Calculated properties

antifluorite Mg2Ge (#225), (311) surface, film thickness 9.6 Å by r²SCAN -> mean nearest-neighbour (NN) spacing 2.632 Å, separation of the film's two opposite outermost atomic planes 8.269 Å, closest atom–atom distance 2.525 Å
B12AsP (R3m) by LDA -> formation energy -0.24 eV per atom
InGaSe2 (R3m), sheet, 1 layer by PBEsol+D3 (remark: doubtful) -> CBM depth below vacuum 4.08 eV
δ-WN, (11-20) surface, film thickness 7.1 Å by PET-OMat-S (machine-learned potential) -> surface energy 1.78 J/m2
Au, (111)-oriented film, ≈9-Å-thick layer by revPBE -> calculated electronic band gap 0.00 eV
Li3Cd3Ag6Sn4 (#8) by WC (remark: doubtful: it includes the strain energy of another functional's geometry) -> formation energy referenced to the Pmm2 phases of Li3Ag3Sn2 and Cd3Ag3Sn2 -31.10 meV per atom
ZrGeO4 (#31), bismuth-on-zirconium substitution (Bi_Zr), 1 of 4 replaced by r²SCAN -> a 3.120 Å, b lattice parameter 9.430 Å, lattice parameter c 4.637 Å, average distance from the dopant site to its 6 nearest neighbors 2.194 Å, atomic volume change ΔΩ/Ω0 2.343 %
ordered Mg0.8Zn0.2O (#12) by revPBE -> calculated width of the largest electronic gap close to EF 3.624 eV, calculated gap between the highest occupied and lowest unoccupied levels 3.624 eV
Cu2O (Pn-3m) by GGA-PBE -> polycrystalline longitudinal sound velocity 4.517 km s⁻¹, S-wave velocity of the polycrystalline material 1.166 km s⁻¹, Debye temperature derived from elastic moduli 167.1 K; vs expt.: longitudinal speed of sound = 4.5 km/s (single crystal), Debye temperature = 181 K (from elastic constants)
W2MoS4Se2, iron-on-tungsten substitution (Fe_W) (next to 6 S) in a sheet, dopant: Fe, 25% by PBEsol+U -> calculated gap between the highest occupied and lowest unoccupied levels 0.000 eV
Sc3Al2InN6 (Cm) by GGA-PBEsol (remark: doubtful) -> electron effective mass m* 0.27 m_e
WSiC2 (#186), (11-20) surface, film thickness 6.2 Å by GGA-PBE -> mean nearest-neighbour (NN) spacing 1.893 Å, separation of the film's two opposite outermost atomic planes 4.800 Å, closest atom–atom distance 1.806 Å
ordered In0.5Ga0.5P (#8), hafnium-on-indium substitution (Hf_In) (site 1 of 2), dopant: Hf, 16.7% by PW91 (remark: doubtful) -> net spin magnetisation per cell 0.447 Bohr magnetons, maximum local spin moment 0.164 Bohr magnetons
Sn3GeSi2 (P3m1), neutral Ge-on-Si antisite (next to 4 Sn), 24-atom cell by GGA-PBE -> average nearest-neighbor outward relaxation at the defect site 0.036 Å, largest atomic shift in the host crystal 0.043 Å
Cd3SeTe2 (#119), (100) surface, film thickness 9.0 Å by PBE+D3(BJ) -> calculated electronic band gap 1.33 eV
beta-NiMn, (110) surface, film thickness 8.1 Å by revPBE -> near-Fermi-level density of states (DOS, window half-width ≈ 0.2 eV) 0.607 states/eV per atom, spin polarization near the Fermi level -29.72 %, maximum local spin moment 3.762 Bohr magnetons
rhombohedral BiFeO3 (#161), neutral iron vacancy (V_Fe), 30-atom host supercell by GGA-PBE -> average nearest-neighbor outward relaxation at the defect site 0.237 Å, largest atomic shift in the host crystal 0.285 Å
1T-SnSe2 (P-3m1), sheet, 5 layers by HSE06 -> CBM depth below vacuum 5.21 eV; vs expt.: SnSe2 (P-3m1): electron affinity = 5.18 eV (n-type)
RuB2 (Pmmn), N substituting for B, 1 in 16 by PET-OMAD-S (machine-learned potential) -> energy of substitution 1.58 eV
Al6PAs2Sb3 (#6), neutral aluminum vacancy (V_Al) (site 5 of 6), 48-atom supercell, referenced to the pure elements by LAK (remark: doubtful: it includes the strain energy of another functional's geometry) -> defect formation enthalpy ΔHf 1.99 eV
NbW3Se7S (#6) by r²SCAN (remark: doubtful: it includes the strain energy of another functional's geometry) -> formation energy referenced to the Pm phases of NbW3Se8 and NbW3S8 10.87 meV per atom
Pt4SiGe (I41/amd) by GGA-PBE -> calculated electronic band gap 0.00 eV
NbSnS4 (P2/m), sheet, 2 layers by SCAN -> calculated electronic band gap 0.00 eV
InGa3PAs2Sb (#25) by GGA-PBE (remark: doubtful: it includes the strain energy of another functional's geometry) -> formation energy -0.26 eV per atom